{"compound": "trigonal MoTaC2", "space_group": "P-3m1", "method": "GGA-PBEsol", "K0 [GPa]": 335}
{"compound": "tetragonal lead titanium oxide", "space_group": "P4mm", "system": "+1% biaxial strain in the (001) plane", "method": "GGA-PBEsol", "remark": "doubtful", "electron effective mass m* [mₑ]": 0.78}
{"compound": "C54 titanium disilicide", "system": "at 8 GPa", "method": "GGA-PBEsol", "average volume per atom [Å3/atom]": 13, "observed": "TiSi2 (Fddd) at ambient pressure: volume 14.14 Å³/atom (diffraction)"}
{"compound": "tetragonal Ca2ZnN2", "space_group": "I4/mmm", "method": "GGA-PBE", "average volume per atom [Å3/atom]": 16, "observed": "volume 16.26 Å³/atom (diffraction)"}